First-principles data

compound  space group  case  observed  method  remark  phonon-limited resistivity at 300 K [μΩ cm]
MoP  P6̄m2  ε_[112̄0] = -1.5%, uniaxial  -  PBEsol  -  10.0
B2 CuPd  Pm3̄m  -  resistivity 5.48 μΩ cm (polycrystal, 295 K, resistometry)  r²SCAN  -  3.7
RuAl  Pm-3m  on the lattice of RuSi  unstrained RuAl (Pm-3m): resistivity 14.3 μΩ cm (polycrystal, 300 K, van der Pauw)  PBEsol  -  5.4
Mo₂TaW  Fm3̄m  -  -  r²SCAN  -  4.7
alpha-Zr  -  (0001) biaxial strain, ε = -1%  unstrained Zr (α, P63/mmc): resistivity 41 μΩ cm (293 K)  PBEsol  -  52.2
GeSiW  I4mm  -  -  PBEsol  -  15.4
rutile O₂Ru  -  pressurized to 3 GPa  O2Ru (rutile, P42/mnm) at ambient pressure: resistivity 35.2 μΩ cm (300 K)  PBEsol  -  38.4
rock-salt LaS  Fm3̄m  -  resistivity 30 μΩ cm (NaCl type)  PBEsol  -  14.3
rock-salt NZr  -  -  resistivity 13.6 μΩ cm (cubic (A1))  r²SCAN  -  14.7
rhombohedral Sb  R-3m  -2.25% biaxial strain in the (10-10) plane  unstrained Sb (metallic, R-3m): resistivity 39 μΩ cm (293 K)  PBEsol  doubtful  21.8
hcp Cd  -  -  resistivity 6.83 μΩ cm (hcp, 293 K)  PBEsol  -  7.8
B11 AgZr  -  pressurized to 6 GPa  -  PBEsol  -  13.0
Al₂Ru₃Ta  P4/mmm  -  -  PBEsol  -  8.9
TaNbC2  P-6m2  -  -  PBEsol  doubtful  79.0
Li3Zn2  R-3m  -  -  r²SCAN  -  14.5
AlB2-type B₂Sc  P6/mmm  strained +3% in shear between [112̄0] and [0001]  unstrained B2Sc (P6/mmm): resistivity 55 μΩ cm (293 K, approximate, read from a figure)  PBEsol  -  7.9
Al₃Hf  Pm3̄m  at the lattice parameters of HfIr₃  unstrained Al3Hf (I4/mmm): resistivity 16.8 μΩ cm (293 K)  r²SCAN  -  6.1
niccolite (AsNi)  -  (0001) biaxial strain, ε = +1%  unstrained AsNi (P63/mmc): resistivity 34 μΩ cm (powder, 300 K, four-lead)  r²SCAN  -  15.5
hcp Re  -  (0001) biaxial strain, ε = +2.4%  unstrained Re (hexagonal, P63/mmc): resistivity 18.9 μΩ cm (273 K)  PBEsol  -  21.1
NNi₃  P6₃22  -  NNi3 (hexagonal, P6322): resistivity 75 μΩ cm  PBEsol  -  26.2
face-centered cubic Pd  -  (001) biaxial strain, ε = +2.25%  unstrained Pd (fcc, Fm-3m): resistivity 10.8 μΩ cm (273 K)  PBEsol  -  8.5
GeNbTa  P3m1  -  -  r²SCAN  -  24.8
Ta  Im3̄m  pressurized to 1.5 GPa  Ta (bcc, Im-3m) at ambient pressure: resistivity 12.45 μΩ cm (298 K)  PBEsol  -  12.1
SiSr  Cmcm  at the lattice parameters of BaSi  -  PBEsol  -  48.4
face-centered cubic Pt  -  ε_[110] = -2.4%, uniaxial  unstrained Pt (Fm-3m): resistivity 9.83 μΩ cm (annealed)  r²SCAN  -  9.9
B2 HfRu  Pm-3m  -  -  r²SCAN  -  5.5
TaGeSi  P4/nmm  -  TaGeSi (P6222): resistivity 60 μΩ cm (298 K)  PBEsol  -  10.4
N₄Nb₃Ta  P6̄m2  -  -  PBEsol  -  16.8
fluorite-type AuGa₂  -  uniaxial strain ∥ [001]: +2.4%, transverse dimensions constant  unstrained AuGa2 (Fm-3m): resistivity 12.9 μΩ cm (293 K, quoted from Jan and Pearson)  PBEsol  -  10.1
NWZr  P3m1  -  -  r²SCAN  -  24.4
Be  P6₃/mmc  -  resistivity 4 μΩ cm (hexagonal)  r²SCAN  doubtful  3.1
LaZn  Pm3̄m  at the lattice parameters of MgLa  -  PBEsol  -  64.7